AsLaTe in P2₁/m, #11, no spin | DFT (r2SCAN) | energy of formation: -1.47 eV/atom
CsOs₄P₄Th in P4/mmm, #123 | DFT-PBE | energy of formation: -0.54 eV/atom
Al₂S₂Te in I4₁md, #109 | r2SCAN+rVV10 | energy of formation: -1.03 eV/atom
pentalithium aluminate (Li₅AlO₄) in Pbca, #61 | DFT (r2SCAN) | energy of formation: -2.40 eV/atom
HNaSi₂ in P3m1, #156 | r2SCAN+rVV10 | energy of formation: -0.10 eV/atom
orthorhombic MnFeP in Pnma | DFT (r2SCAN) | energy of formation: -0.50 eV/atom
AsISe in P6₃mc, #186 | vdW-DF3-opt2 | energy of formation: -0.15 eV/atom
La₄Sn in I4/m, #87 | r2SCAN+rVV10 | energy of formation: -0.41 eV/atom
ScSiV in P4/nmm, #129 | DFT (r2SCAN) | energy of formation: -0.69 eV/atom
KNaHg2F6 in Pmc21 | DFT (r2SCAN) | energy of formation: -2.13 eV/atom
AuNa₃Po₂ in R-3c, #167 | r2SCAN+rVV10 | energy of formation: -0.69 eV/atom
GaNi in P6/mmm, #191 | DFT (r2SCAN) | energy of formation: -0.40 eV/atom; vs measured: GaNi (Pm-3m): formation enthalpy = -89.7 kJ/mol (give or take 0.02, by high-temperature direct synthesis calorimetry)
CuLa₂Si₂ in Cmcm, #63 | DFT (r2SCAN) | energy of formation: -0.71 eV/atom
F₄S₂Sm₂Sr in C2/m, #12 | DFT-PBEsol | energy of formation: -3.29 eV/atom
Ba₂HPd in I4₁/amd, #141 | DFT (r2SCAN) | energy of formation: -0.48 eV/atom
AgBaSb in P6₃/mmc, #194 | r2SCAN+rVV10 | energy of formation: -0.93 eV/atom
AgBa₂Rh in Amm2, #38 | DFT (r2SCAN) | energy of formation: -0.20 eV/atom
weberite (AlF₇MgNa₂) | DFT (r2SCAN) | energy of formation: -3.58 eV/atom
alpha-sodium tetrathioantimonate | r2SCAN+rVV10 | energy of formation: -0.94 eV/atom
Sc2O3 in P-3m1, no spin | HSE06+D3 | energy of formation: -3.70 eV/atom; vs measured: Sc2O3 (C-type (bcc), Ia-3): formation enthalpy = -1909 kJ/mol, or -3.957 eV/atom (298.15 K)
BaNaRhSi in P4/nmm, #129 | r2SCAN+rVV10 | energy of formation: -0.65 eV/atom
As₄HfW in Cm, #8 | r2SCAN+rVV10 | energy of formation: -0.49 eV/atom
BaScSnS in Cmcm | DFT (r2SCAN) | energy of formation: -1.47 eV/atom
AuBaIn in Pnma, #62 | DFT (r2SCAN) | energy of formation: -0.72 eV/atom